sodium silicide (NaSi) in #156 by r2SCAN+D3(BJ) -> mean atomic volume 25.5 Å^3/atom; vs experiment: NaSi (C2/c): volume = 24.23 Å³/atom (293 K, diffraction)
In3PAsSb in C222 by HSE06 -> mean atomic volume 29.6 Å^3/atom
ZrPtNi4 in F-43m by PBEsol -> mean atomic volume 12.5 Å^3/atom
rubidium hydrosulfide (RbHS) in #11, +1.5% biaxial strain parallel to (010) by PET-MAD-S 1.6 (machine-learned potential) -> mean atomic volume 26.8 Å^3/atom
Ni<sub>2</sub>V<sub>3</sub> in #139, uniaxial [001] strain of +1% by vdW-DF3-opt1 -> mean atomic volume 11.8 Å^3/atom
Mg2HgZn2Te5 in R3m, at 1 GPa by PBEsol -> mean atomic volume 30.6 Å^3/atom
TiAuZn2 in Fm-3m by PBEsol -> mean atomic volume 14.8 Å^3/atom
Al<sub>5</sub>As<sub>3</sub>In<sub>2</sub>Sb<sub>4</sub> in #160, under an applied pressure of 2 GPa by LC-ωPBE+SOC -> mean atomic volume 26.1 Å^3/atom
AgGa<sub>3</sub>P<sub>2</sub>Se<sub>2</sub> in #115 by vdW-DF3-opt1 -> mean atomic volume 22.4 Å^3/atom
Bi<sub>2</sub>Mn<sub>2</sub>Sr in #139, under an applied pressure of 0.5 GPa by PBEsol -> mean atomic volume 25.6 Å^3/atom
BKMgN<sub>2</sub> in #119 by PET-OMAD-S (machine-learned potential) -> mean atomic volume 18.1 Å^3/atom
Ag<sub>2</sub>CuNb in #123 by r2SCAN -> mean atomic volume 16.7 Å^3/atom
SSeSi in #46, under an applied pressure of 8 GPa by r2SCAN+D3(BJ) -> mean atomic volume 20.3 Å^3/atom
CdPPt<sub>5</sub> in #123 by r2SCAN+D3(BJ)-ATM -> mean atomic volume 15.6 Å^3/atom
blue gold (AuIn<sub>2</sub>), uniaxial [110] strain of +1.5% by CHGNet 0.3.0 (machine-learned potential) -> mean atomic volume 25.0 Å^3/atom; vs experiment: unstrained AuIn2 (Fm-3m): volume = 22.91 Å³/atom (diffraction)
magnesium oxide (MgO) in #136 by r2SCAN -> mean atomic volume 12.3 Å^3/atom; vs experiment: MgO (Fm-3m): volume = 9.33 Å³/atom (298 K, diffraction)